Calculations on Ca-Ta co-doped m-ZrO2 (P21/c), 3.12 cat% Ca and 6.25 cat% Ta (fully relaxed Zr29Ta2CaO64 supercell, one special quasi-random structure) with DFT-LDA (remark: not checked against measurements) yield a computed band-gap energy (counting any defect levels) of 3.5 eV.
Calculations on BaZrO3 in I4/mcm with DFT (PBEsol) (remark: this method missed its lab check; its symmetry isn't settled) yield a computed band-gap energy of 3.2 eV. In experiments on BaZrO3 (perovskite, Pm-3m), the band gap is 5.0 eV (powder, optical spectroscopy).
With DFT (PBEsol), we obtain for Lu/Ta co-doped tetragonal ZrO2 (P42/nmc) with 12.5% Lu and 12.5% Ta on the cation sites (fully relaxed Zr24Lu4Ta4O64 supercell, one special quasi-random structure) (remark: not checked against measurements) a computed band-gap energy (counting any defect levels) of 3.6 eV.
With r2SCAN+rVV10, we obtain for the 180° ferroelectric domain wall on (100) in tetragonal PbTiO3 (-1% in-plane biaxial strain, polar axis out of plane) (remark: not checked against measurements) a computed band-gap energy (of a single domain, on the supercell's k-mesh) of 2.1 eV, a computed band-gap energy (with the walls, on the supercell's k-mesh) of 2.1 eV, a VBM shift relative to a single domain of -0.05 eV and an Ec − Ec(single domain) of -0.05 eV.
With r2SCAN meta-GGA, we obtain for Ge/Ti co-doped tetragonal Hf0.5Zr0.5O2 (P42/nmc) with 6.25% Ge and 6.25% Ti on the cation sites (fully relaxed Hf14Zr14Ge2Ti2O64 supercell, one special quasi-random structure) (remark: not checked against measurements; the tetragonal cell is distorted, and is tetragonal only on average) a computed band-gap energy (counting any defect levels) of 3.4 eV.
Calculations on polar o-ZrO2 with 3.12% of the cations replaced by Ca and 1.56% of the O sites left vacant as compensation (in-plane lattice fixed to the polar phase's (111) plane at +2% biaxial strain, most stable orientation of this phase, one Zr31CaO63 special quasirandom structure) with HSE06 on r2SCAN+rVV10 geometries (remark: not checked against measurements) yield a computed band-gap energy (counting any defect levels) of 5.0 eV.
With HSE06 on r2SCAN+rVV10 geometries, we obtain for the 180° DW on (110) in o-Zr0.75Hf0.25O2 (Pca21) (with the tetragonal pattern kept and the polar layers in register, cations ordered with one Hf in each 12-atom cell) (remark: not checked against measurements) a computed band-gap energy (of a single domain, on the supercell's k-mesh) of 5.6 eV, a computed band-gap energy (with the walls, on the supercell's k-mesh) of 5.5 eV, a VBM shift relative to a single domain of 0.09 eV and an Ec − Ec(single domain) of 0.00 eV.
Calculations on monoclinic (P21/c) Hf0.25Zr0.75O2 (stress-free, one quasi-random Zr24Hf8O64 cell) with HSE06 on r2SCAN+rVV10 geometries yield a computed band-gap energy of 5.3 eV.
Calculations on antipolar orthorhombic (Pbca) Hf0.5Zr0.5O2 with Mg on 3.12% of the cation sites and compensating vacancies on 1.56% of the O sites (clamped to the polar phase's (111) plane at +1% biaxial strain, in its own lowest orientation, one quasi-random Zr16Hf15MgO63 cell) with HSE06 on r2SCAN+rVV10 geometries (remark: not checked against measurements) yield a computed band-gap energy (counting any defect levels) of 5.4 eV.
Calculations on P21/c HfO2 with 12.5% of the cations replaced by Pr, charge-balanced by O vacancies at 3.12% site concentration (fully relaxed Hf28Pr4O62 supercell, one special quasi-random structure) with HSE06 hybrid DFT (remark: not checked against measurements; 4f levels left out) yield a computed band-gap energy (counting any defect levels) of 5.3 eV.
Calculations on planar-constrained hexagonal h-Al0.67Sc0.33N with 16.7% of the cations replaced by B (0% biaxial strain relative to the wurtzite phase's (0001) plane, one Al24Sc16B8N48 SQS cell) with DFT-LDA (remark: the same calculation in HSE06 missed its lab check) yield a computed band-gap energy (counting any defect levels) of 1.5 eV.
Calculations on monoclinic (P21/c) ZrO2 with La on 12.5% of the cation sites, Si on 6.25% of the cation sites and compensating vacancies on 3.12% of the O sites (stress-free, one quasi-random Zr26La4Si2O62 cell) with DFT (PBEsol) (remark: not checked against measurements) yield a computed band-gap energy (counting any defect levels) of 3.6 eV.
Calculations on the antipolar Pbca phase of Hf0.5Zr0.5O2 with 3.12% of the cations replaced by Ga, another 3.12% by Sc and 1.56% of the O atoms removed for charge compensation (fully relaxed Hf15Zr15GaScO63 supercell, one special quasi-random structure) with HSE06 on r2SCAN+rVV10 geometries (remark: not checked against measurements) yield a computed band-gap energy (counting any defect levels) of 5.3 eV.
Calculations on the antipolar Pbca phase of ZrO2 with 3.12% of the cations replaced by Y, another 3.12% by Ga and 1.56% of the O atoms removed for charge compensation (fully relaxed Zr30YGaO63 supercell, one special quasi-random structure) with r2SCAN+rVV10 (remark: not checked against measurements) yield a computed band-gap energy (counting any defect levels) of 4.2 eV.
With HSE06 on r2SCAN+rVV10 geometries, we obtain for hexagonal NdScO3 with 4H stacking (P31c phase, no external stress) (remark: not checked against measurements; the 4H hexagonal cell's phonons weren't tested; 4f levels left out) a computed band-gap energy of 5.5 eV.
Calculations on Gd,Ta co-doped antipolar orthorhombic Pbca Hf0.5Zr0.5O2 with 3.12% Gd and 3.12% Ta on the cation sites (fully relaxed Hf15Zr15GdTaO64 supercell, one special quasi-random structure) with HSE06 on r2SCAN+rVV10 geometries (remark: not checked against measurements; 4f levels left out) yield a computed band-gap energy (counting any defect levels) of 5.4 eV.
With HSE06 on r2SCAN+rVV10 geometries, we obtain for cerium-doped o-Hf0.5Zr0.5O2 (Pbcn), dopant content 6.25% of cation sites (in-plane lattice fixed to the polar phase's (001) plane at 0% biaxial strain, most stable orientation of this phase, one Hf15Zr15Ce2O64 special quasirandom structure) (remark: not checked against measurements) a computed band-gap energy (counting any defect levels) of 4.1 eV.
With HSE06 on r2SCAN+rVV10 geometries, we obtain for a rutile cell of 16 TiO2 formula units with 2 Ti replaced with Al and 1 O atom removed (lowest arrangement found, stress-free, space group Fmm2) (remark: not checked against measurements) a computed band-gap energy of 3.5 eV.
Calculations on rocksalt MgO ((001) epitaxial film at a biaxial misfit strain of +2%, I4/mmm phase) with DD-PBE0 on r2SCAN+rVV10 geometries (remark: not checked against measurements) yield a computed band-gap energy of 7.7 eV.
Calculations on polar o-Hf0.75Zr0.25O2 with 3.12% of the cations replaced by Sr and 1.56% of the O sites left vacant as compensation (fully relaxed Hf23Zr8SrO63 supercell, one special quasi-random structure) with r2SCAN meta-GGA (remark: not checked against measurements) yield a computed band-gap energy (counting any defect levels) of 4.0 eV.
Calculations on the 180° DW on (100) in o-Hf0.5Zr0.5O2 (Pca21) (with the tetragonal pattern reversed and the polar layers in register, cations ordered in planes that alternate along c, at -3% biaxial strain across the polar axis) with r2SCAN+rVV10 (remark: not checked against measurements) yield a computed band-gap energy (of a single domain, on the supercell's k-mesh) of 4.5 eV, a computed band-gap energy (with the walls, on the supercell's k-mesh) of 4.3 eV, a VBM shift relative to a single domain of 0.07 eV and an Ec − Ec(single domain) of -0.06 eV.
Calculations on polar orthorhombic (Pca21) Hf0.5Zr0.5O2 with Ga on 12.5% of the cation sites and compensating vacancies on 3.12% of the O sites ((111) film at +2% biaxial strain, one quasi-random Hf14Zr14Ga4O62 cell) with HSE06 on r2SCAN+rVV10 geometries (remark: not checked against measurements; the polar phase is strongly distorted) yield a computed band-gap energy (counting any defect levels) of 5.2 eV.
With r2SCAN+rVV10, we obtain for silicon-doped o-HfO2 (Pbcn), dopant content 6.25% of cation sites (in-plane lattice fixed to the polar phase's (001) plane at +3% biaxial strain, most stable orientation of this phase, one Hf30Si2O64 special quasirandom structure) (remark: not checked against measurements) a computed band-gap energy (counting any defect levels) of 5.2 eV.
Calculations on ZrO2, tetragonal, S.G. P42/nmc, 6.25% of cation sites occupied by Ge (in-plane lattice fixed to the polar phase's (001) plane at +1% biaxial strain, most stable orientation of this phase, one Zr30Ge2O64 special quasirandom structure) with HSE06 on r2SCAN+rVV10 geometries (remark: not checked against measurements; the tetragonal cell is distorted, and is tetragonal only on average) yield a computed band-gap energy (counting any defect levels) of 5.9 eV.
With DFT (PBEsol), we obtain for non-polar orthorhombic (Pbcn) Hf0.5Zr0.5O2 (clamped to the polar phase's (001) plane at 0% biaxial strain, in its own lowest orientation, one quasi-random Hf16Zr16O64 cell) (remark: not checked against measurements) a computed band-gap energy of 4.4 eV.
Calculations on wurtzite Al0.75Sc0.25N co-doped with Zn (4.17% of cation sites) and Si (4.17% of cation sites) (fully relaxed Al32Sc12Si2Zn2N48 supercell, one special quasi-random structure) with HSE06 hybrid DFT (remark: this method missed its lab check) yield a computed band-gap energy (counting any defect levels) of 4.3 eV.
Calculations on zinc-blende-type GaN alloyed with Mg and Zr at cation fractions of 16.7% and 16.7%, respectively (fully relaxed Ga32Mg8Zr8N48 supercell, one special quasi-random structure) with r2SCAN+rVV10 (remark: the same calculation in HSE06 missed its lab check) yield a computed band-gap energy (counting any defect levels) of 2.4 eV.
Calculations on Sn-doped monoclinic ZrO2 (P21/c) with 6.25% of cation sites doped and uncompensated O vacancies on 3.12% of O sites (fully relaxed Zr30Sn2O62 supercell, one special quasi-random structure) with HSE06 on r2SCAN+rVV10 geometries (remark: not checked against measurements) yield a computed band-gap energy (counting any defect levels) of 3.5 eV.
Calculations on antipolar o-ZrO2 (Pbca) containing 6.25 cation% Ce in successively filled adjacent cation layers perpendicular to [010] of the polar phase (Zr30Ce2O64 supercell, zero stress) with DFT (PBEsol) (remark: not checked against measurements) yield a computed band-gap energy (counting any defect levels) of 2.2 eV.
Calculations on anatase TiO2 ((100) film at +0.5% biaxial strain, space group Imma) with HSE06 on r2SCAN+rVV10 geometries (remark: not checked against measurements) yield a computed band-gap energy of 3.7 eV.
With DFT (PBEsol), we obtain for planar-constrained hexagonal h-AlN with 8.33% of the cations replaced by In (+3% biaxial strain relative to the wurtzite phase's (0001) plane, one Al44In4N48 SQS cell) (remark: the same calculation in HSE06 missed its lab check) a computed band-gap energy (counting any defect levels) of 2.7 eV.
With HSE06 on r2SCAN+rVV10 geometries, we obtain for lanthanum-doped tetragonal ZrO2 (space group P42/nmc) with La on 12.5% of its cation sites and compensating vacancies on 3.12% of its O sites (fully relaxed Zr28La4O62 supercell, one special quasi-random structure) (remark: not checked against measurements) a computed band-gap energy (counting any defect levels) of 5.5 eV.